Simulation summary

[PBEsol] cubic MnRhCoGe (manganese rhodium cobalt germanide) (F4̄3m, no. 216), uniaxial [111] strain of +2%: volume = 12.6 Å³ per atom
[PBEsol] monoclinic Li₂CdGeS₃Se (Cm, no. 8): elastic Debye temperature = 258.8 K
[PBEsol] rhombohedral KIn₂TiCl₆ (potassium indium titanium chloride) (R3, no. 146), uniaxial [11̄00] strain of -3%: volume = 28.8 Å³ per atom
[rVV10] monoclinic C₆H₈P₂O₄S (P2₁/m, no. 11): mean electron effective mass = 2.67 electron masses
[BEEF-vdW] CoNiSi2 (Pmn21), +3.6% shear strain between [010] and [001]: calculated band gap = 0.00 eV
[vdW-DF] tetragonal YMnCuP₂ (yttrium manganese copper phosphide) (I4̄m2, no. 119) (remark: not the ground state): net magnetic moment = 0.36 μB per atom
[r2SCAN] rock-salt zinc telluride: volume = 23.4 Å³ per atom [experimental value: ZnTe (F-43m): volume = 28.08 Å³/atom (diffraction)]
[vdW-DF2] tetragonal intermetallic PtPdLiGa (P4mm, no. 99): density of states within about 0.2 eV of the Fermi level = 0.328 states/eV per atom, mean Fermi velocity = 6.210 10⁵ m/s